crystal & space group & system & functional & result & measured \\
\hline
triclinic Li10Ni27Sn3O40 & P1, triclinic & - & r²SCAN+U & D_calc 5.97 g/cm^3; energy relative to competing phases 47 meV/atom & - \\
orthorhombic Co2OCl2 & Fddd, orthorhombic & - & r²SCAN+U & highest magnetic moment on any atom 2.51 μ_B; μ_0M 0.00 T; energy gain of the FM state over the most stable alternative spin configuration -49 meV per magnetic atom & - \\
rhombohedral Na4HgSb2 & R-3m, rhombohedral & - & r²SCAN+rVV10 & formation energy from the elements -0.44 eV per atom & - \\
triclinic cesium hydrogen sulfate & P1, triclinic & - & r2SCAN & D_calc 3.18 g/cm^3; energy relative to competing phases 12 meV/atom; cohesive energy per atom 4.14 eV per atom & CsHSO4 (P21/c): density = 3.352 g/cm³ (289 K) \\
tetragonal potassium molybdate & I-4, tetragonal & - & the learned potential PET-MAD, at its own relaxed structure and not DFT's & average atomic volume at the MLIP-relaxed geometry 21.60 Å³/atom; ΔE_f (MLIP-only relaxation) -2.185 eV per atom; energy relative to competing phases after MLIP-only relaxation 104 meV/atom & - \\
WTcCl6 & C2 & - & r²SCAN+U+rVV10 & net spin moment 0.00 μB per atom & - \\
orthorhombic SiH2 & Cmcm, orthorhombic & - & PBE & formation energy from the elements 0.03 eV per atom & - \\
TaNCl & Pmmn & compare: mixture & LDA against the same mixture & ΔE_LDA vs. competing-phase mixture 35 meV/atom & - \\
rock-salt LaS & Fm-3m & compare: elements & LDA & volume in the local-density approximation 23.98 Å³/atom; LDA formation energy -2.293 eV per atom & volume = 24.24 Å³/atom (diffraction), formation enthalpy = -456 kJ/mol (298 K) \\
tetragonal YPtSn & P4/nmm, tetragonal & - & r2SCAN & net spin moment 0.00 μB per atom & - \\
AgBaScSe3 & Cmcm & - & r²SCAN+rVV10 & net spin moment 0.00 μB per atom & - \\
FrCsTe & F-43m & - & HSE06 & calculated smallest direct gap 2.87 eV & - \\
tetragonal ThFeAsN & P4/nmm, tetragonal & - & r2SCAN & D_calc 8.63 g/cm^3; energy relative to competing phases -95 meV/atom; cohesive energy per atom 5.82 eV per atom & - \\
monoclinic Li3Mn2ReO6 & C2/m, monoclinic & - & r²SCAN+U & net spin moment 0.00 μB per atom & - \\
rhombohedral Re3S2Br5 & R3, rhombohedral & - & r2SCAN & D_calc 5.33 g/cm^3; energy relative to competing phases 12 meV/atom; cohesive energy per atom 4.11 eV per atom & - \\
orthorhombic CrTi2MoO8 & Imm2, orthorhombic & - & PBE & calculated energy band gap 0.30 eV & - \\